{"formula": "orthorhombic NbPS", "sg": "Immm, no. 71", "measured": "a = 3.438, b = 4.725, c = 11.88 Å (diffraction, on the paper's own axes)", "xc": "PBE", "lattice parameter along the a axis [angstrom]": 3.457, "unit-cell parameter b [angstrom]": 4.724, "unit-cell parameter c [angstrom]": 11.99}
{"formula": "monoclinic ordered WSe1.5S0.5", "sg": "Cm, no. 8", "case": "niobium-on-tungsten substitution (site 1 of 3), dopant: Nb, 25%", "xc": "PBE+D3(BJ)", "lattice parameter along the a axis [angstrom]": 11.39, "unit-cell parameter b [angstrom]": 6.579, "unit-cell parameter c [angstrom]": 7.253, "average nearest-neighbor distance at the 6-coordinate dopant site [angstrom]": 2.547, "ΔV/V (per-atom volumes) [%]": 0.312}
{"formula": "orthorhombic HgZn3S2Se2", "sg": "Amm2, no. 38", "xc": "PBEsol", "lattice parameter along the a axis [angstrom]": 3.974, "unit-cell parameter b [angstrom]": 7.924, "unit-cell parameter c [angstrom]": 11.27}
{"formula": "In2Ga2AlSb5", "sg": "C2", "xc": "r2SCAN", "lattice parameter along the a axis [angstrom]": 6.300, "unit-cell parameter b [angstrom]": 31.68, "unit-cell parameter c [angstrom]": 4.453}